| crystal | space group | experimental value | functional | volume per atom [Å^3/atom] |
|---|---|---|---|---|
| Cd3As2 | I41/acd | volume = 25.36 Å³/atom (100 K, diffraction) | OFR2 | 25.2 |
| monoclinic Na$_{3}$AlF$_{6}$ | - | volume = 11.79 Å³/atom (295 K, diffraction) | DFT (PBE) | 12.3 |
| C15 ScIr$_{2}$ | - | volume = 16.53 Å³/atom (diffraction) | DFT-LDA | 16.0 |
| c-Zr$_{3}$N$_{4}$ | I-43d | volume = 10.94 Å³/atom (diffraction) | vdW-DF3-opt2 | 10.9 |
| Nd$_{3}$Ga$_{3}$Ge$_{2}$O$_{10}$S$_{3}$ | P-62c | - | HSE06+D3 | 14.9 |
| A15 Nb$_{3}$Ir | - | volume = 16.89 Å³/atom (diffraction) | revPBE | 17.4 |
| Cu2ZnSnS4 | I-4 | volume = 20.02 Å³/atom (293 K, diffraction) | RPBE | 21.2 |
| BiMg$_{2}$VO$_{6}$ (bismuth magnesium vanadium oxide) | Pnma | - | PBE0 | 13.2 |
| Sr$_{2}$SnS$_{3}$F$_{2}$ | Pnma | volume = 20.79 Å³/atom (diffraction) | B3LYP | 22.1 |
| face-centered cubic Au | - | volume = 16.96 Å³/atom (diffraction) | LAK | 19.2 |
| CdSiP2 | I-42d | - | LAK | 21.9 |
| Ba$_{4}$Cu$_{3}$Ge$_{20}$ clathrate | - | volume = 22.53 Å³/atom (diffraction) | HSE06+D3 | 21.7 |
| scheelite-type PbMoO$_{4}$ | - | volume = 14.90 Å³/atom (diffraction) | MS2 | 14.8 |
| rock-salt KBr | Fm-3m | volume = 35.94 Å³/atom (diffraction) | BLYP | 39.6 |
| Fe2Ge3 | P-4c2 | - | rev-vdW-DF2 | 13.6 |
| alpha-VIr | Cmmm | volume = 13.67 Å³/atom (diffraction) | rVV10 | 14.1 |
| Heusler Pd$_{2}$TiIn | - | - | vdW-DF2 | 18.2 |
| tetragonal SrWO$_{4}$ | - | - | r²SCAN0 | 14.5 |
| zincblende AlSb | - | volume = 28.86 Å³/atom (diffraction) | revPBE+D3 | 28.6 |
| KAg$_{2}$PS$_{4}$ | I-42m | volume = 22.56 Å³/atom (diffraction) | r²SCAN0 | 22.7 |
| gamma-InSe | - | - | PET-MAD (a learned potential that was trained on r²SCAN), at its own relaxed structure and not DFT's | 30.2 |
| zincblende BSb | - | - | SCAN | 18.1 |
| full-Heusler Co$_{2}$TiGa | - | volume = 12.50 Å³/atom (diffraction) | r2SCAN meta-GGA | 12.3 |
| intermetallic Pd$_{2}$In$_{3}$ | P-3m1 | - | LAK | 21.5 |
| CsCdInTe3 | C2/c | volume = 39.58 Å³/atom (293 K, diffraction) | HSEsol | 39.6 |
| CdCl$_{2}$ (cadmium chloride) | R-3m | volume = 24.94 Å³/atom (diffraction) | LAK | 25.9 |
| AlB2-type YB$_{2}$ | - | volume = 11.98 Å³/atom (diffraction) | SCAN | 12.0 |
| Bi$_{2}$Ge$_{3}$O$_{9}$ | P6$_{3}$/m | volume = 14.86 Å³/atom (diffraction) | rev-vdW-DF2 | 15.1 |
| double perovskite Ba2MgWO6 | Fm-3m | volume = 13.35 Å³/atom (diffraction) | MS2 | 13.2 |
| strontiofluorite (SrF$_{2}$) | - | volume = 16.26 Å³/atom (diffraction) | r2SCAN meta-GGA | 16.2 |
| rocksalt BaO | Fm-3m | - | DFT-LDA | 20.1 |
| BaTm$_{2}$ZnO$_{5}$ (barium thulium zinc oxide) | Pnma | volume = 13.57 Å³/atom (diffraction) | RPBE | 14.1 |